## SiO2 (P6322)
non-SCC DFTB (tight binding) results
remark: without LO-TO splitting
ω_max(Γ): 1241 cm^-1
experimental value: SiO2 (P42/mnm): highest zone-centre phonon = 966.2 cm⁻¹ (Raman)

## Hg3Pb3S2Se4 (P4mm)
DFT-LDA results
remark: doubtful
density of states within about 0.4 eV of the Fermi energy: 0.214 states/eV per atom